First-principles data

LDA gives tetragonal Hg3ZnTe4 (P-4m2) a bulk modulus B_0 of 49 GPa.
HSE06 predicts that orthorhombic Ba2BiTaO6 (Pmm2) has a calculated direct gap E_g,dir of 3.196 eV. Experiment gives Ba2BiTaO6 (R-3) a band gap of 3.2 eV (film, 40 nm, optical absorption).
rev-vdW-DF2 gives hexagonal CdSiO2 (P-6m2) a DOS near E_F (about ±0.2 eV) of 0.055 states/eV per atom.
r²SCAN gives tetragonal NiAs2O4 (P4_2/mbc) a total magnetic moment per atom of 0.3 μB/atom.
PBEsol predicts that tetragonal GeZn2O4 (I-42m) has a calculated direct gap E_g,dir of 1.973 eV. Experiment gives GeZn2O4 (willemite, R-3) a band gap of 4.6 eV.
WC gives orthorhombic Zr3VCN3 (Amm2) a DOS near E_F (about ±0.2 eV) of 0.400 states/eV per atom, a degree of spin polarisation around E_F of 8.61 % and a max. atomic spin moment m_s of 0.581 μ_B.
PET-OMat-S (machine-learned potential) gives hexagonal Mn3Fe3Sn2 (P-6m2) a C44 of 53.00 GPa, a ν_H of 0.121, a polycrystalline longitudinal sound velocity of 3.969 km s⁻¹, a polycrystalline transverse sound velocity of 2.606 km s⁻¹ and an elastic-constant Debye temperature T_D of 350.6 K.
PBEsol gives Na3SbAs2Cl2 (Fmm2) (at 4.5 GPa) a cell volume per atom of 21 Å³/atom.
PBEsol predicts that beta-CoAl (+1% biaxial strain in the (001) plane) (remark: without LO-TO splitting) has a highest-frequency Γ mode without LO–TO splitting of 332 cm⁻¹.
PBEsol predicts that matlockite-type SrFCl (-2.4% biaxial strain in the (001) plane) has a lattice strain perpendicular to the (001) planes of 2.686 %.
PBE predicts that CsCl-type RuSi (Pm-3m) (-2% uniaxial strain along [110]) has a crystal density of 8.516 g/cm^3, an average nearest-neighbor distance of 2.511 Å, a d_min(Si–first shell) of 2.511 Å, a maximum distance from Si to its first-shell neighbors of 2.566 Å and a mean strain normal to the load axis of 0.755 %. In the lab, unstrained RuSi (β, B2, Pm-3m) shows a density of 8.5 g/cm³.
PBEsol gives monoclinic HfZrO4 (Pc) a d_min(Zr–first shell) of 2.031 Å and a maximum distance from Zr to its first-shell neighbors of 2.246 Å.
PET-OMAD-S (machine-learned potential) gives InB5N3As3 (Cm) a lowest q = 0 optical phonon frequency ν_opt (minus sign if imaginary) of 127.9 cm⁻¹.
r²SCAN gives orthorhombic Ni3Zn3GaSb (Amm2) a DOS near E_F (about ±0.2 eV) of 0.391 states/eV per atom.
PBEsol gives tetragonal Fe6CoPt (P4/mmm) (+0.8% biaxial strain in the (100) plane) a total magnetic moment per atom of 2.3 μB/atom.
LDA gives trigonal CoNiPI (P3m1) a DOS near E_F (about ±0.2 eV) of 0.744 states/eV per atom and a mean Fermi speed of 2.831 10⁵ m/s.
PBEsol predicts that trigonal MoSi4C5 (P3m1) (+1.5% uniaxial strain along [0001]) has a DOS near E_F (about ±0.2 eV) of 0.176 states/eV per atom, an energy relative to the unstrained structure of 3.680 meV/atom and a uniaxial stress σ (positive in tension) of 6.972 GPa.
PBEsol predicts that monoclinic TaSbO5 (P2/m) (-2.4% biaxial strain in the (001) plane) has a calculated band gap of 1.1 eV.
PBE gives orthorhombic TlCl (Cmcm) (remark: doubtful) a m_e* of 0.29 mₑ. When TlCl (phase not stated) is measured, the electron mass is 0.551 m_e (polaron mass, at 5 K or lower, cyclotron resonance).
PBEsol predicts that cubic Co2InGe (Fm-3m) has a DOS near E_F (about ±0.2 eV) of 0.456 states/eV per atom, a mean Fermi speed of 4.474 10⁵ m/s, a degree of spin polarisation around E_F of 15.78 % and a max. atomic spin moment m_s of 0.675 μ_B.
PBEsol predicts that W3MoO12 (P4/mmm) has an a of 7.607 Å, a length of lattice vector c of 3.804 Å, a crystal density of 6.332 g/cm^3, an average nearest-neighbor distance of 1.900 Å, a d_min(O–first shell) of 1.897 Å and a maximum distance from O to its first-shell neighbors of 1.907 Å.
r²SCAN predicts that tetragonal ScSbGe2Te2 (P4mm) has a DOS near E_F (about ±0.2 eV) of 0.450 states/eV per atom.
MACE-MPA-0 (machine-learned potential) gives trigonal Pb3C2Ge (P3m1) a bulk modulus B_0 of 54 GPa.
LDA gives zinc-blende GaN (F-43m) (+2.25% uniaxial strain along [001], other dimensions held) an average electronic part of the relative permittivity of 6.333 and an isotropically averaged refractive index n(λ → ∞) of 2.517. In the lab, unstrained GaN (zinc blende, F-43m) shows an electronic permittivity of 5.35 (single crystal, 300 K). In the lab, unstrained GaN (zincblende, F-43m) shows a refractive index of 2.3 (at 1550 nm).